Calculated properties

Calculations on orthorhombic GaInNSb [Pmc2_1, No. 26] with r2SCAN yield a unit cell dimension a of 3.979 Å, a lattice parameter b of 6.895 Å, a c lattice constant of 6.187 Å, a density of 6.267 g/cm³, a mean nearest-neighbor separation of 2.206 Å and a shortest Sb–neighbor distance in the first coordination shell of 2.626 Å.
Calculations on trigonal dicalcium nitride hydride [P-3m1, No. 164] with PBE yield a computed E_gap of 1.73 eV.
Calculations on monoclinic Al2C5Ta3 [C2/m, No. 12] with r2SCAN yield an E_f of -0.37 eV atom⁻¹.
With PBEsol, we obtain for cubic elemental iron [Im-3m, No. 229] (biaxial ε_∥ = +0.8%, (001) plane) a computed E_gap of 0.00 eV. Measurements on unstrained Fe (Im-3m) find a band gap of 0 eV (a metal, no gap).
With PBEsol, we obtain for KTaO3 [Pm-3m] (-1% biaxial strain in the (001) plane) (remark: without LO-TO splitting) a top zone-centre optical mode of 564 cm^-1. In experiments on unstrained KTaO3 (Pm-3m), the highest zone-centre phonon is 546 cm⁻¹ (single crystal, 300 K, hyper-Raman scattering).
Calculations on hexagonal C2GaNb [P6_3mc, No. 186] with r2SCAN yield a CBM effective mass of 0.40 m0.
With optB88-vdW, we obtain for orthorhombic Cd4SSe2Te [Pmm2, No. 25] (-1% uniaxial deformation along [010]) a cell volume per atom of 30.1 Å^3/atom.
Calculations on trigonal tungsten sulfide selenide [P-3m1, No. 164] with GFN1-xTB (tight binding) yield a cell volume per atom of 17.9 Å^3/atom.